Computed values

At the HSE06 level, Ga2Al4N3P3 [Cm] (+1% biaxial strain in the (100) plane) shows a lattice parameter a of 18.00 Å, a b lattice parameter of 3.522 Å, a lattice constant c of 5.752 Å, a ρ of 3.482 g cm⁻³, a ⟨dNN⟩ of 2.032 Å and a shortest Al–neighbor distance in the first coordination shell of 1.885 Å.
According to r²SCAN, BaSrPdAg₃Ga₄ [I2₁2₁2₁, no. 24] (+4.5% axial strain in the [001] direction) has a lattice parameter a of 6.255 Å, a b lattice parameter of 6.365 Å, a lattice constant c of 22.44 Å, a ρ of 6.943 g cm⁻³, a ⟨dNN⟩ of 2.783 Å and a shortest Pd–neighbor distance in the first coordination shell of 2.580 Å.
According to HSE06+D3, C₆Cl₂N₂S₄ [P2₁/c, no. 14] ((001) biaxial strain, ε = -1.2%) has a lattice parameter a of 3.935 Å, a b lattice parameter of 8.030 Å, a lattice constant c of 15.62 Å, a ρ of 2.024 g cm⁻³, a ⟨dNN⟩ of 1.480 Å and a shortest Cl–neighbor distance in the first coordination shell of 1.701 Å. As measured, C6Cl2N2S4 (P21/c) has a = 3.85, b = 7.958, c = 15.528 Å (293 K, X-ray diffraction, on the paper's own axes).
At the r²SCAN level, Zr₁₂Al₅InN₆ [P6̄2m, no. 189] shows a lattice parameter a of 5.627 Å, a lattice constant c of 14.51 Å, a ρ of 5.961 g cm⁻³ and a ⟨dNN⟩ of 2.447 Å.
According to r²SCAN, Mn6O [P-31m] (-0.75% uniaxial strain along [11-20]) has a lattice parameter a of 4.533 Å, a lattice constant c of 3.922 Å, a ρ of 8.266 g cm⁻³, a ⟨dNN⟩ of 1.942 Å, a shortest O–neighbor distance in the first coordination shell of 1.938 Å and a longest O–neighbour distance in the first coordination sphere of 1.946 Å.
According to HSE06, SrBiFeTiO₆ [R3, no. 146] (remark: not the ground state) has a lattice parameter a of 5.575 Å, a lattice constant c of 13.76 Å, a ρ of 6.675 g cm⁻³ and a ⟨dNN⟩ of 2.000 Å.
According to r²SCAN, Zr4In2AlGa [Cmmm] has a lattice parameter a of 6.170 Å, a b lattice parameter of 8.604 Å, a lattice constant c of 12.36 Å, a ρ of 6.998 g cm⁻³, a ⟨dNN⟩ of 3.055 Å and a shortest Zr–neighbor distance in the first coordination shell of 3.044 Å.
At the r²SCAN level, AgCu₂Sn₄ [R3̄m, no. 166] shows a lattice parameter a of 4.367 Å, a lattice constant c of 27.16 Å, a ρ of 7.884 g cm⁻³ and a ⟨dNN⟩ of 2.712 Å.